First-principles data

Crystal, Symmetry, Method, Result, expt.
Ga4GeSiS4, R3m, r²SCAN+rVV10, energy separation to the next band at the valence band maximum 0.00 eV; smallest vertical gap to the next band up among states near the conduction band edge 0.16 eV; minimum energy spacing between the highest and second-highest valence bands near the band edge 0.00 eV; mean conduction-band effective mass parallel to the layers 0.35 m0, -
NaVWO6, P1, "at 0 K, r²SCAN", maximum r_ij^S 71.97 pm/V; maximum clamped electro-optic figure of merit n³r 907.7 pm/V; maximum clamped n³r/ε (ε along the applied field) 22.45 pm/V, -
lithium tungstate, P212121, DFT-r2SCAN, atomic volume 10.2 Å³/atom, Li2WO4 (C2/c): volume = 10.36 Å³/atom (diffraction)
MoRuZn, P4/mmm, DFT-r2SCAN, ΔE_f -0.02 eV per atom, -